| formula | symmetry | system | theory | theoretical band gap [eV] | measured |
|---|---|---|---|---|---|
| Mg$_2$RaTeS$_2$ | #71 | lattice fixed to that of RaMg$_2$SeS$_2$ | HSE06 | 2.16 | - |
| titanite-type CaGe$_2$O$_5$ | #15 | (001) plane strained biaxially by -1% | HSE06 | 4.74 | - |
| ordered SrGaAlTe$_{0.5}$S$_{3.5}$ | #8 | - | PBEsol | 2.62 | - |
| PbSi7 | R3 | - | PBEsol | 0.00 | - |
| ZrAl$_2$O$_5$ | #63 | +1% (001) biaxial strain, out-of-plane dimension fixed | GW (G₀W₀@r2SCAN) | 7.12 | - |
| Al$_2$GaN$_2$P | #156 | -1.5% uniaxial deformation along [11$\bar{2}$0] | PBEsol | 0.00 | - |
| Ba$_3$GeS$_5$ | #215 | - | HSE06 | 3.49 | Ba3GeS5 (orthorhombic, Pnma): band gap 3.0 eV (single crystal) |
| Lu2AlGaW2O12 | P-3 | - | DD-r2SCANH | 5.88 | - |
| ordered LaTe$_{0.25}$Se$_{0.75}$At | #8 | - | rVV10 | 1.86 | - |
| InB$_3$N$_2$As$_2$ | #156 | - | HSE06 | 0.00 | - |
| LuVO4 | Cmcm | - | HSE06 | 4.85 | LuVO4 (I41/amd): optical gap 3.76 eV (at an unstated temperature, by optical absorption, on a single crystal) |
| Cu4SnP10 | R3m | - | HSE12s+SOC | 1.05 | - |